How well do first-principles methods describe Ho2SiO4S (Pbcm)?

Volume. Calculations give 13.68 Å³/atom with r2SCAN meta-GGA. In the lab it is 13.92 Å³/atom (diffraction).